With r2SCAN shifted to the HSE06 gap, we obtain for Li4ThSe4 (C2/m) a refractive index extrapolated to infinite wavelength of 2.23, an ion-clamped dielectric constant of 4.98, a refractive index at 589 nm of 2.37, a long-wavelength birefringence of 0.060, an optical anisotropy Δn (589 nm) of 0.070 and an Abbe number V_d of 11. With r²SCAN, we obtain for TaW₈Mo₃ (C2/m) a mean Bader charge on tantalum atoms of 0.74 e, a mean Bader charge on tungsten atoms of -0.14 e and a mean Bader charge on molybdenum atoms of 0.14 e. With r2SCAN+rVV10, we obtain for RbHC₄O₄Cl₆ (C2/c) an effective hole mass for density of states calculations of 4.8 m_0, a hole effective density of states (Nv) at 300 K of 2.6e+20 cm^-3 and an energy offset between the first and second valence bands of 0.03 eV. Calculations on Pd₃Bi₂As (Cmc2₁) with r²SCAN yield a spectral extent of optical hyperbolicity of 0.00 eV and an average interband ε₂ between 800 and 2500 nm of 56. Calculations on Th₂CmO₆ (P3̄m1) with r²SCAN yield an occupation number n_5f per Cm atom of 6.8, a centre of gravity of the filled curium 5f states with respect to the Fermi energy of -1.83 eV, a 2p orbital population per O atom (occupied states) of 4.7 and an E_F-referenced center of mass of the occupied O 2p partial DOS of -2.29 eV. With r²SCAN, we obtain for PdCu6Au (P4/mmm) a calculated E_g (with SOC) of 0.00 eV. Calculations on C₁₂H₇LaN₂O₇ (Cc) with r2SCAN+rVV10 yield a b-axis electron effective mass of 1.6 m_0 and a conduction-band effective mass along c of 2.2 m_0. Calculations on ZrMnAu₄ (P4/mmm) with r²SCAN yield a zirconium 4d density of states at the Fermi energy per eV per zirconium atom of 1.08, a manganese 3d density of states at the Fermi energy per eV per manganese atom of 0.16 and a gold 5d density of states at the Fermi energy per eV per gold atom of 0.065. With r²SCAN, we obtain for Ba₃Y(BO₃)₃ (R3̄) a shear modulus of 37.9 GPa, a modulus of elasticity of 97.5 GPa, a Poisson's ratio ν of 0.29, a calculated density of 4.88 g/cc, an incompressibility K of 75.8 GPa and a universal anisotropic index of 0.33. Calculations on CsCr₃Te₅ (C2/m) with HSE06 yield a calculated bandgap energy of 0.00 eV. In the lab, ThCoC2 (Amm2) shows a Debye temperature of 449 K (roughly, from the low-temperature heat capacity, on a polycrystal). Calculations on ThCoC₂ (Amm2) with r²SCAN (remark: metallic, and in good metals electrons carry most of the heat) yield a K/G of 2.01, a compressional wave velocity of 5.73 km s⁻¹, a speed of sound (transverse waves) of 3.13 km s⁻¹, a v_m of 3.49 km s⁻¹, a θ_Debye of 441 K and an amorphous limit of the lattice thermal conductivity of 1.2 W/(m·K). With r2SCAN+rVV10 shifted to the HSE06 gap, we obtain for C18H10F8 (P-1) an index of refraction at 44° to the a-axis for a wavelength of 589 nm of 1.50, a principal refractive index at 589 nm (16° from b) of 1.81 and an index of refraction at 47° to the a-axis for a wavelength of 589 nm of 3.00. Calculations on CsMo₂O₂(PO₄)(P₂O₇) (P2/c) with r2SCAN+U yield an electron effective mass m* of 24.00 m_0. With r2SCAN+U, we obtain for kieserite-type MnSeO₄·H₂O a T_N of 19 K, a mean-field estimate of the ordering temperature of 28 K, a Curie–Weiss temperature of -31 K, a bandwidth of the spin-wave dispersion of 3.0 meV, a max. magnon speed of 1.6 km s⁻¹ and a min. magnon speed of 1.1 km s⁻¹. With r²SCAN, we obtain for La₄Pt₃Ga₁₆ (P4/mmm) a ρ × λ (worst axis) of 57.7 ×10⁻¹⁶ Ω m². Calculations on Ca₅Zn₄Sn (P4/mmm) with r²SCAN yield an EFG tensor eigenvalue V_zz for Sn of -14.5 ×10²¹ V/m² and an asymmetry parameter of the electric field gradient at Sn of 0.00.